Simulation summary

crystal & symmetry & case & functional & remark & result & observed \\
\hline
V-Pt compound V$_{5}$Pt & C2/m, monoclinic & - & DFT-PBEsol & - & lattice constant a 9.320 Å; lattice constant b 3.038 Å; lattice constant c 5.887 Å; density 9.444 g/cm³; mean distance to the nearest neighbour 2.544 Å; β of the conventional cell 108.4 ° & - \\
ErSeBr & Pmmn, orthorhombic & - & rVV10 & not the ground state & lattice constant a 4.151 Å; lattice constant b 5.658 Å; lattice constant c 7.823 Å; density 5.895 g/cm³; mean distance to the nearest neighbour 2.827 Å & - \\
Ba5In & P4/mmm & - & DFT (r2SCAN) & - & lattice constant a 4.344 Å; lattice constant c 18.13 Å; density 3.891 g/cm³; mean distance to the nearest neighbour 3.996 Å; shortest distance from In to its first shell of neighbours 3.648 Å; longest distance from In to its first shell of neighbours 3.648 Å & - \\
AlB$_{5}$N$_{6}$ & P3m1, trigonal & at 6 GPa & DFT-PBEsol & - & lattice constant a 2.622 Å; lattice constant c 13.09 Å; density 3.517 g/cm³; mean distance to the nearest neighbour 1.568 Å; shortest distance from B to its first shell of neighbours 1.519 Å; longest distance from B to its first shell of neighbours 1.604 Å & - \\
strontium calcium iodide (Sr$_{2}$CaI$_{6}$) & C2/m, monoclinic & - & HSE06+D3 & - & lattice constant a 19.72 Å; lattice constant b 4.702 Å; lattice constant c 9.035 Å; density 3.923 g/cm³; mean distance to the nearest neighbour 3.213 Å; β of the conventional cell 99.32 ° & - \\
C$_{10}$H$_{14}$O$_{4}$Pt & P$\bar{1}$, triclinic & -1% biaxial strain in the (001) plane & r2SCAN+rVV10 & - & lattice constant a 5.644 Å; lattice constant b 6.713 Å; lattice constant c 7.916 Å; density 2.537 g/cm³; mean distance to the nearest neighbour 1.173 Å; shortest distance from Pt to its first shell of neighbours 1.982 Å & C10H14O4Pt (P-1): a = 5.724, b = 7.075, c = 7.942 Å (single crystal, 200 K, single-crystal X-ray diffraction, on the paper's own axes) \\
ScSb$_{3}$Se$_{4}$Te$_{2}$ & - & freestanding sheet, +3% uniaxial strain in its plane, at right angles to a shortest lattice vector & DFT (r2SCAN) & - & lattice constant a 4.043 Å; lattice constant b 7.368 Å; mean distance to the nearest neighbour 2.780 Å; height between the outermost atoms 6.792 Å; shortest distance from Se to its first shell of neighbours 2.680 Å; longest distance from Se to its first shell of neighbours 3.297 Å & - \\
Ga$_{5}$N$_{2}$PAs$_{2}$ & R3m, rhombohedral & -2.4% biaxial strain in the (0001) plane & DFT (r2SCAN) & - & lattice constant a 3.574 Å; lattice constant c 45.67 Å; density 5.496 g/cm³; mean distance to the nearest neighbour 2.148 Å; shortest distance from P to its first shell of neighbours 2.270 Å; longest distance from P to its first shell of neighbours 2.308 Å & - \\